Compound  Space group  Case  Functional  Remark  Result  observed
CdP2  Pna21  Fe substituting for P (site 1 of 2), 1 in 16  GW (G₀W₀@r2SCAN)  -  theoretical widest gap near the Fermi level 1.461 eV; theoretical gap between filled and empty levels 1.461 eV  undoped CdP2 (phase not stated): band gap 2.02 eV
monoclinic Mg2Cd3Zn3S8  Pm  neutral Zn on the Cd site (Zn_Cd) (site 1 of 3), 32 atoms/cell  DFT-PBEsol  -  theoretical widest gap near the Fermi level 1.729 eV; theoretical gap between filled and empty levels 1.729 eV  -
V2IrCoGe2  Pm  -  DD-r2SCANH  -  theoretical widest gap near the Fermi level 0.867 eV; theoretical gap between filled and empty levels 0.867 eV  -
orthorhombic InGa5P3As3  Pmm2  -  DFT-PBEsol  -  theoretical widest gap near the Fermi level 0.779 eV; theoretical gap between filled and empty levels 0.779 eV  -
orthorhombic Rb3Li2I5  Immm  Se atom occupying an I lattice site (Se_I) (4-fold site), 1 out of 25  vdW-DF-C09  -  theoretical widest gap near the Fermi level 2.629 eV; theoretical gap between filled and empty levels 0.402 eV  -
monoclinic AuGa5Te8  C2  neutral interstitial Te (Te_i), 56 atoms/cell  HSEsol  doubtful  theoretical widest gap near the Fermi level 0.382 eV; theoretical gap between filled and empty levels 0.382 eV  -
Tl6SI4  P4/mnc  Cd substituting for Tl (site 1 of 2), 1 in 24  N12-SX  -  theoretical widest gap near the Fermi level 1.136 eV; theoretical gap between filled and empty levels 0.464 eV; net spin moment of the cell 1 μB; largest spin moment on one atom 0.277 μB  undoped Tl6SI4 (P4/mnc): band gap 2.04 eV
K2Pb2Ge2O7  P-3  Ba substituting for K, 1 in 6  r2SCAN+rVV10  -  theoretical widest gap near the Fermi level 3.338 eV; theoretical gap between filled and empty levels 0.000 eV  -
Pb2CdSnTe4  R3m  neutral Pb vacancy (site 1 of 2), 32-atom cell  HISS+SOC  -  theoretical widest gap near the Fermi level 0.435 eV; theoretical gap between filled and empty levels 0.177 eV  -
monoclinic MgCdZnSe3  Cm  neutral Se vacancy (V_Se) (next to 2 Cd, 1 Mg and 1 Zn), 36 atoms/cell  r2SCAN-L  -  theoretical widest gap near the Fermi level 1.857 eV; theoretical gap between filled and empty levels 1.857 eV  -
Mg3CdZn4S8  P3m1  neutral Cd-on-Zn antisite (site 4 of 4), 64-atom cell  DFT-PBEsol  -  theoretical widest gap near the Fermi level 1.699 eV; theoretical gap between filled and empty levels 1.699 eV  -
monoclinic Cd3Zn5S5Se3  Pm  I atom occupying a Se lattice site (I_Se) (next to 3 Cd and 1 Zn), 1 out of 6  DFT-PBEsol  -  theoretical widest gap near the Fermi level 1.100 eV; theoretical gap between filled and empty levels 0.000 eV  -
ferroelectric lithium metaniobate  R3c  Cu atom occupying a Li lattice site (Cu_Li), doped with 12.5% copper  GW (G₀W₀@r2SCAN)  -  theoretical widest gap near the Fermi level 2.887 eV; theoretical gap between filled and empty levels 2.887 eV  undoped LiNbO3 (R3c): band gap 3.76 eV (powder, diffuse reflectance)
LiVF6  C2/m  O substituting for F (site 2 of 2), 16.7% O  HISS  doubtful: it relaxed to a cell whose proportions differ from the given one's by over 8%  theoretical widest gap near the Fermi level 3.778 eV; theoretical gap between filled and empty levels 3.778 eV; net spin moment of the cell 1 μB; largest spin moment on one atom 0.896 μB  -
monoclinic Sr2RuTlO6  C2/m  Ba atom occupying a Sr lattice site (Ba_Sr), 1 out of 6  HISS  not the ground state  theoretical widest gap near the Fermi level 2.703 eV; theoretical gap between filled and empty levels 2.703 eV; net spin moment of the cell 9 μB; largest spin moment on one atom 1.948 μB  -
CoFCl  -  neutral Co vacancy (V_Co) in a sheet, 36 atoms/cell  HISS  -  theoretical widest gap near the Fermi level 1.379 eV; net spin moment of the cell 33 μB; largest spin moment on one atom 3.167 μB  -
GeSi3  Pmmn  -  r2SCAN+rVV10  -  theoretical widest gap near the Fermi level 0.699 eV; theoretical gap between filled and empty levels 0.699 eV  -
triclinic Mg2CuTeO6  P1  neutral Mg vacancy (V_Mg) (5-fold site), 30 atoms/cell  DFT-r2SCAN  -  theoretical widest gap near the Fermi level 1.092 eV; theoretical gap between filled and empty levels 0.020 eV  -
hexagonal NaBeP  P6_3/mmc  neutral P on the Be site (P_Be), 54 atoms/cell  DFT (LDA)  -  theoretical widest gap near the Fermi level 0.937 eV; theoretical gap between filled and empty levels 0.000 eV  -
In3N2P  R3  Al substituting for In (site 3 of 4), 1 in 12  DFT-HSE06  -  theoretical widest gap near the Fermi level 0.373 eV; theoretical gap between filled and empty levels 0.373 eV  -
orthorhombic ZnCrAlS4  Imma  neutral Cr on the Al site (Cr_Al), 28 atoms/cell  DFT-HSE06  -  theoretical widest gap near the Fermi level 2.081 eV; theoretical gap between filled and empty levels 2.081 eV; net spin moment of the cell 15 μB; largest spin moment on one atom 2.967 μB  -
triclinic Sb6Se4Te5  P-1  -  MN12-SX  -  theoretical widest gap near the Fermi level 0.337 eV; theoretical gap between filled and empty levels 0.337 eV  -
cubic RhBiSe  P2_13  Ru atom occupying a Rh lattice site (Ru_Rh), 1 out of 8  DFT-HSE06  -  theoretical widest gap near the Fermi level 0.668 eV; theoretical gap between filled and empty levels 0.000 eV  -
monoclinic Y12Sc12ON23  C2  -  mBEEF  -  theoretical widest gap near the Fermi level 0.677 eV; theoretical gap between filled and empty levels 0.000 eV  -